DFT results

[HSE03] VAsBr (Cmmm), at 1 GPa: calculated VBM–CBM gap = 0.0 eV
[GGA-PBE] BAlP2 (P3m1): calculated VBM–CBM gap = 0.5 eV
[rev-vdW-DF2] β-lead monoxide, Pbcm starting structure: a-axis length = 5.941 angstrom, b-axis lattice constant = 5.527 angstrom, lattice parameter c = 4.786 angstrom, ρ = 9.434 g/cm3, average distance from each atom to its closest neighbor = 2.258 angstrom, minimum Pb–neighbor distance d_min = 2.258 angstrom [observed: a = 5.891, b = 5.489, c = 4.775 Å (diffraction, on the paper's own axes), density 9.64 g/cm³ (yellow, orthorhombic (massicot), 303 K, X-ray)]
[GGA-PBE] cubic perovskite lead metastannate, at 3 GPa: volume per atom = 14 Å³ per atom [observed: PbSnO3 (Fd-3m) at ambient pressure: volume 15.39 Å³/atom (diffraction)]
[HSE06@PBE] TlMgH3 (Pm-3m), (110)-plane biaxial strain: +3%: calculated direct band gap = 3.613 eV
[TPSS] double perovskite OsCaBa2O6, at 6 GPa: calculated VBM–CBM gap = 0.0 eV
[r²SCAN] Co3Si (P6_3/mmc), FM ordering (remark: doubtful: it includes the strain energy of another functional's geometry): formation energy = -0.2 eV per atom
[GGA-PBEsol] Al3In3P2Sb4 (P3m1), at 0.5 GPa: calculated VBM–CBM gap = 0.0 eV
[GW (G0W0 from PBE)] ordered HfS0.5Se1.5 (P3m1): calculated VBM–CBM gap = 1.0 eV [observed: HfS0.5Se1.5 (alloy, P-3m1): band gap 1.35 eV (300 K, optical absorption edge)]
[r²SCAN] ordered Sn0.25Ge0.25Si0.5O2 (Cmm2), (001)-plane biaxial strain: -2%: calculated VBM–CBM gap = 3.5 eV
[PBE0] ordered W0.5Mo0.5SeTe (P3m1), (0001)-plane biaxial strain: +2.25%: calculated VBM–CBM gap = 1.6 eV
[SevenNet-0 (machine-learned potential)] InAlO3 (R3m), on the lattice of GaAlO3: bulk modulus K = 306 GPa
[GGA-PBE] ordered SrZr0.5Ti0.5O3 (I4/m), (110)-plane biaxial strain: +1.5%: strain energy per atom = 6.003 meV per atom, avg. in-plane stress (+ = tension) = 4.845 GPa
[GGA-PBE] Cu2SrO2 (I4_1/amd), (001)-plane biaxial strain: +1%: strain energy per atom = 0.312 meV per atom, avg. in-plane stress (+ = tension) = 0.788 GPa
[PW91] Ir (iridium): density of states within about 0.2 eV of the Fermi energy = 0.947 states/eV per atom, Fermi-surface average of v_F = 7.687 10⁵ m/s, intraband plasma frequency ω_p (isotropic average) = 10.48 eV, bulk resistivity × MFP, directional mean = 3.720 10⁻¹⁶ Ω m² [observed: Ir (Fm-3m): product of resistivity and mean free path 3.8 10⁻¹⁶ Ω m² (film, 295 K, by Fuchs' model, Fuchs-Sondheimer fit of resistivity against thickness)]
[LDA] SnTiPb2O6 (P4/mmm): hole effective mass (harmonic mean over directions) = 0.468 mₑ